Simulation summary

Q: What does HSE06 give for F6 Li1 Mo1 Na2 (#225)?
A: The maximum site-projected spin moment is 1.947 μB.

Task: estimate the PBEsol result for O1 S7 Sc4 (#8).
Answer: total (electronic + ionic) dielectric constant 16.3

Task: estimate the r2SCAN+rVV10 result for Br2 Cl3 I1 Pb3 (#146).
Answer: electron band mass 0.46 m_0

Q: What does PBEsol give for As1 Cs1 Zn1 (#194)?
A: The C13 is 8.98 GPa, the C33 is 53.79 GPa, the C44 is 14.58 GPa, the Poisson's ratio (Hill) is 0.227, the longitudinal wave speed cL in a polycrystal is 3.540 km/s and the transverse sound velocity vt of the polycrystalline aggregate is 2.104 km/s.

Experiment gives unstrained TiAu (Pm-3m) a volume of 17.23 Å³/atom (diffraction).
Task: estimate the HSE06 result for B19 TiAu (+1% isotropic strain within the (001) plane).
Answer: mean atomic volume 17.1 A^3/atom

Q: What does PET-OMAD-S (machine-learned potential) give for Ag2 Ge1 S1 Se3 Zn1 (#8)?
A: The E_form is -0.29 eV per atom.

Q: What does PBEsol give for Ge1 Ta5 (#65) (lattice parameters set to Ta5Sn values)?
A: The min. optical phonon freq. at Γ (imag. as negative) is 31.41 1/cm.

Q: What does optB88-vdW give for Al3 As3 In1 Sb1 (#156) (-1.5% isotropic strain within the (10-10) plane)?
A: The calculated bandgap is 0.38 eV.

Task: estimate the SOGGA result for ordered AuMg0.5Zn0.5 (#123).
Answer: C33 120.9 GPa, C44 67.23 GPa and Poisson's ratio (Hill) 0.380

Q: What does r2SCAN+SOC give for Hf2 N1 Zr1 (#71)?
A: The electronic DOS in a window of about ±0.2 eV centered on the Fermi energy is 0.540 states/eV per atom and the average Fermi velocity is 3.383 10⁵ m/s.

Experiment gives unstrained Cu2MnSnS4 (I-42m) a saturation moment per atom of 0.5875 μB (in a saturating field, 1.4 K, vibrating-sample magnetometry).
Q: What does HSE06 give for stannite Cu2MnSnS4 (I-42m) (+1.5% biaxial strain in the (110) plane, other dimensions held)?
A: The magnetization M is 0.62 μB/atom.

Task: estimate the DD-RSH-CAM result for Ca2GeO4 (Pbam).
Answer: calculated bandgap 6.29 eV

Task: estimate the HSE06+D3(BJ) result for Al1 Cu1 Se2 (#160) (remark: doubtful: it includes the strain energy of another functional's geometry).
Answer: E_form -0.64 eV per atom

Task: estimate the r2SCAN result for Bi2 Cs1 In5 (#156) (remark: doubtful).
Answer: electronic DOS in a window of about ±0.2 eV centered on the Fermi energy 0.501 states/eV per atom

Task: estimate the PBEsol result for Mg2 Pb2 S5 Sn1 (#160).
Answer: mean atomic volume 22.0 A^3/atom

In the lab, Ag3RbS2 (C2/m) at ambient pressure shows a volume of 23.08 Å³/atom (diffraction).
Task: estimate the PBE0 result for Ag3RbS2 (P-4m2) (at 0.5 GPa).
Answer: mean atomic volume 23.7 A^3/atom